| Formula | Symmetry | System | observed | Theory | Theoretical direct gap Eg,dir [eV] |
|---|---|---|---|---|---|
| BN | No. 42 | - | BN (hexagonal (h-BN), P63/mmc): smallest direct gap 6.4 eV (film, 300 K, photocurrent spectroscopy) | r2SCAN+rVV10 | 5.178 |
| K3GeSe3 | C2/m | -3.6% biaxial strain in the (010) plane, other dimensions held | - | evGW@r2SCAN | 4.239 |
| Mg3BN3 | No. 123 | biaxially strained by -2% in the (001) plane | - | DFT-HSE06 | 1.703 |
| CsLiS | No. 166 | - | - | DFT-HSE06 | 1.891 |
| Na2InGaSe4 | I-4 | at 1 GPa | - | DFT-r2SCAN | 2.168 |
| BSi2P | No. 122 | under uniaxial strain of -1.2% in the [100] direction | - | r2SCAN50 | 2.898 |
| MgLa2SiO6 | No. 87 | biaxially strained by -1.2% in the (001) plane | - | DD-r2SCANH+SOC | 5.857 |
| CsNaI2 | P4/nmm | - | - | DD-r2SCANH | 6.181 |